First-principles data

According to HSE06@PBE, AlBPSb (space group R3m) has a calculated smallest direct gap of 2.113 eV.
According to PBEsol, Ga2CS (space group R-3m) has a density ρ of 5.865 g/cm3, an average nearest-neighbour interatomic distance of 2.274 Å, a unit-cell parameter a of 3.270 Å, a c lattice constant of 16.83 Å and an average distance from the Ga site to its 3 nearest neighbors of 2.182 Å.
At the PBEsol level, indium aluminum nitride (InAlN2) (space group P3m1) (under uniaxial strain of +1.5% in the [0001] direction, other dimensions fixed) (remark: without LO-TO splitting) shows a highest phonon wavenumber at q = 0 (without LO–TO splitting) of 686 cm⁻¹.
According to PBEsol, lanthanum iron aluminum oxide (La2FeAlO6) (space group P4/mmm) has a D(E) averaged from about 0.2 eV below to about 0.2 eV above EF of 0.277 states/eV per atom and a spin polarization around the Fermi energy of -55.26 %.
According to PBEsol, Ba2ZrTiO6 (space group P4/mmm) has an atomic volume of 14 Å³/atom.
According to PBEsol, CuAu-I ordered InGaAs2 (space group P-4m2) has a lowest zone-center optical phonon frequency (negative if imaginary) of 57.11 cm⁻¹.
According to PBE, Sr4Nb2O9 (space group P-3m1) has an enthalpy of formation of -2.9 eV per atom.
According to LAK, Si (space group Cmcm) (remark: doubtful: it includes the strain energy of another functional's geometry) has a ΔE (vs. Pm-3m phase) of -4.76 meV per atom.
At the PBE level, Mo3Pt (space group Pm-3m) (remark: doubtful) shows an avg. Fermi velocity vF of 6.048 10⁵ m/s.
According to PBE+D3(BJ), W3MoSe4Te4 (space group Pmm2) (+2% uniaxial strain along [001], other dimensions held) (remark: doubtful) has an electron band mass of 0.48 m_0.
According to PBE, Sr2ZnMoO6 (space group Fm-3m) (at 4.5 GPa) has an atomic volume of 12 Å³/atom. As measured, Sr2ZnMoO6 (I4/m) at ambient pressure has a volume of 12.46 Å³/atom (diffraction).
At the PET-OMat-S+D3(BJ) (machine-learned potential) level, InAl2N3 (space group Cm) (-0.8% biaxial strain in the (100) plane) shows a strain energy of 1.482 meV per atom and an avg. in-plane stress (+ = tension) of -2.541 GPa.
At the LDA level, TiAsCl (space group P3m1) (biaxial ε∥ = +1%, (0001) plane) (remark: without LO-TO splitting) shows a highest phonon wavenumber at q = 0 (without LO–TO splitting) of 327 cm⁻¹.
According to PBE, manganese bismuth bromide (Mn2BiBr) (space group P3m1) has a unit-cell parameter a of 4.191 Å, a c lattice constant of 6.577 Å, a density ρ of 6.617 g/cm3 and an average nearest-neighbour interatomic distance of 2.874 Å.
According to Stillinger-Weber (force field), Cd5S4Se (space group Cm) (biaxially strained by +3% in the (010) plane, cell otherwise fixed) has a strain energy of 20.31 meV per atom and an avg. in-plane stress (+ = tension) of 4.020 GPa.
According to PBE+D3(BJ), tantalum platinum telluride (TaPtTe4) (space group P2/m) has a D(E) averaged from about 0.2 eV below to about 0.2 eV above EF of 0.602 states/eV per atom.